monoclinic CsBi2F7 in No. 12 was studied in DFT-r2SCAN, where its volume equals 19.5 Å³ per atom.

Within DFT-r2SCAN, orthorhombic RuP4H4 in No. 20 is found to have a volume of 12.0 Å³ per atom.

Within r²SCAN+U, tetragonal KMo2O6 in No. 123 is found to have a volume of 12.8 Å³ per atom.

Within DFT-PBE, trigonal BaP2O6 in No. 162 is found to have a volume of 12.1 Å³ per atom. Experimentally, BaP2O6 (P212121) has a volume of 14.08 Å³/atom (diffraction).

orthorhombic SrPa2O6 in No. 65 was studied in DFT-r2SCAN, where its volume equals 13.5 Å³ per atom.

Within r²SCAN+rVV10, Rb2AgAuBr6 in I4/mmm is found to have a volume of 31.9 Å³ per atom.

Within r²SCAN+rVV10, monoclinic CsPbSb in No. 12 is found to have a volume of 41.5 Å³ per atom.

Within r²SCAN+rVV10, orthorhombic ThRuSe3 in No. 62 is found to have a volume of 21.5 Å³ per atom.

tetragonal Mn4SiO6 in No. 82 was studied in r²SCAN+U, where its volume equals 12.6 Å³ per atom.

rhombohedral Dy4Tl3 in No. 148 was studied in DFT-PBE, where its volume equals 28.0 Å³ per atom.

DyTl in P4/mmm was studied in DFT-PBE, where its volume equals 27.2 Å³ per atom. Measurements on DyTl (Pm-3m) find a volume of 26.22 Å³/atom (diffraction).

monoclinic HfZrI4 in No. 11 was studied in r²SCAN+rVV10, where its volume equals 31.8 Å³ per atom.